DFT results

At the MACE-MPA-0 (machine-learned potential) level, monoclinic Mg2Be2Zn3S7 (Cm, monoclinic) shows a bulk modulus B of 70 GPa.
At the r²SCAN level, tetragonal Sm4SbSe3 (I4/mmm, tetragonal) shows an average volume per atom of 30.0 A^3/atom.
At the PET-OMat-S (machine-learned potential) level, orthorhombic Sc4PSeS2 (Imma, orthorhombic) (ordering with Imma symmetry, 62% of pairs unlike) shows a formation energy of -1.73 eV atom⁻¹.
At the r2SCAN+rVV10 level, orthorhombic Pb2SeTe (Pmn2_1, orthorhombic) shows a theoretical density of 8.070 g/cm^3, a mean NN distance of 3.070 Å, a unit cell dimension a of 4.478 Å, a lattice constant b of 12.63 Å, a lattice parameter c of 4.520 Å and an average Pb-site bond length (3 nearest neighbors) of 3.082 Å.
Experimentally, Cu3AsS4 (Pmn21) has a band gap of 1.36 eV. According to HSEsol, cubic Cu3AsS4 (P-43m, cubic) has a calculated VBM–CBM gap of 0.00 eV.
At the r²SCAN level, MgBeSi2As4 (I-4) (-1% biaxial strain in the (001) plane) shows an average volume per atom of 20.9 A^3/atom.
At the GGA-PBEsol level, tetragonal In2TiFCl4 (P4/mmm, tetragonal) shows a N(E) within ~0.2 eV of E_F of 0.554 states/eV per atom, a spin polarization near the Fermi level of 100 % and a largest local magnetic moment (spin contribution) of 0.873 μ_B.
At the DFT-LDA level, trigonal SnVS4 (P-3m1, trigonal) shows a magnetization M of 0.16 μB per atom.
Experimentally, Ge3Bi2Te6 (R3m) at ambient pressure has a volume of 28.37 Å³/atom (diffraction). According to optPBE-vdW, Ge3Bi2Te6 (R3m) (at 2 GPa) has an average volume per atom of 30.5 A^3/atom.
According to OFR2, cubic NiGe (nickel germanide) (P2_13, cubic) (+2% strain along [111], no Poisson relaxation) (remark: doubtful: the average over energy may be far from the value at the Fermi level itself, and can even change the other way) has a N(E) within ~0.2 eV of E_F of 0.427 states/eV per atom.
At the GGA-PBEsol level, hexagonal KIBr2 (P6_3/mmc, hexagonal) shows a calculated VBM–CBM gap of 1.82 eV.
According to GGA-PBEsol, rhombohedral CaMnF6 (R-3, rhombohedral) has a modulus of rigidity (Hill average) of 15.49 GPa, an aggregate Young's modulus Y (VRH) of 32.37 GPa, a stiffness matrix element C11 of 29.68 GPa, a stiffness matrix element C12 of -10.46 GPa, a stiffness matrix element C13 of 11.55 GPa and a stiffness matrix element C33 of 43.33 GPa.
According to PBEsol+U, cubic perovskite TlNiF3 (Pm-3m, cubic) has an average volume per atom of 13.6 A^3/atom.
According to r²SCAN, monoclinic Hf2ZrTiO8 (C2/m, monoclinic) has an average volume per atom of 12.0 A^3/atom.
At the HSE level, tetragonal Ba2Fe2OSe2Cl2 (I4/mmm, tetragonal) shows a formation energy of -1.80 eV atom⁻¹.
According to HSE, tetragonal HfRu5Al4 (P4/mmm, tetragonal) (P = 5 GPa) has a calculated VBM–CBM gap of 0.00 eV.
According to vdW-DF3-opt1, tetragonal Pd2CuSn (P4/mmm, tetragonal) (remark: without LO-TO splitting) has a highest-frequency Γ mode without LO–TO splitting of 205 cm^-1.
According to HSE, monoclinic CoSbSe4 (C2/m, monoclinic) (remark: doubtful: it includes the strain energy of another functional's geometry) has a formation energy of -0.20 eV atom⁻¹.
According to r2SCAN+D3(BJ), C14H8O2 (P21/c) (at 1 GPa) has a CBM effective mass of 2.47 m_0.
According to revTPSS, rhombohedral LaCuO3 (uniaxial [0001] strain of -2%) has a N(E) within ~0.2 eV of E_F of 0.265 states/eV per atom.
At the HSE level, TlAt (Fm-3m) shows a bulk modulus B of 14 GPa.
At the HSE level, monoclinic Ba2Ti2SnO8 (C2/m, monoclinic) shows an average volume per atom of 15.0 A^3/atom.
According to HSE, tetragonal Pt6CdAl (P4/mmm, tetragonal) has a N(E) within ~0.2 eV of E_F of 0.541 states/eV per atom.
At the GGA-PBEsol level, rhombohedral CdSn3Se4 (R-3m, rhombohedral) shows an average volume per atom of 25.4 A^3/atom.
According to r²SCAN, Mg2CuInSe4 (P1) (Cm order with 54% unlike pairs) has a unit cell dimension a of 4.173 Å, a lattice constant b of 7.167 Å, a lattice parameter c of 7.932 Å, a theoretical density of 4.430 g/cm^3 and a mean NN distance of 2.494 Å.
According to GGA-PBEsol, trigonal Fe6BN2 (P-31m, trigonal) (P = 15 GPa) has an average volume per atom of 8.8 A^3/atom.
According to r2SCAN+SOC, rhombohedral KYS2 (R-3m, rhombohedral) (keeping the KLaS2 lattice) has a hole eff. mass (directional harmonic avg.) of 1.991 m_0.
At the r2SCAN+D3(BJ) level, C2H3AuClN (P21/m) (at 2 GPa) (remark: without LO-TO splitting) shows a highest-frequency Γ mode without LO–TO splitting of 3129 cm^-1.
According to r²SCAN, tetragonal Hf8CoPd3 (P4/mmm, tetragonal) has a magnetization M of 0.00 μB per atom.
At the r²SCAN level, Pt5AgSi (P4/mmm) shows a N(E) within ~0.2 eV of E_F of 0.693 states/eV per atom, a modulus of rigidity (Hill average) of 63.23 GPa, an aggregate Young's modulus Y (VRH) of 172.9 GPa, a stiffness matrix element C11 of 284.8 GPa, a stiffness matrix element C12 of 212.8 GPa and a stiffness matrix element C13 of 170.7 GPa.
At the HSE level, monoclinic CrIBr2 (C2, monoclinic) (ferromagnetic (100) planes stacked antiferromagnetically) shows a magnetization M of 0.00 μB per atom.
According to rev-vdW-DF2, orthorhombic Ti2RhNiAg2Al2 (Fmm2, orthorhombic) (remark: doubtful: it includes the strain energy of another functional's geometry) has a formation energy of -0.33 eV atom⁻¹.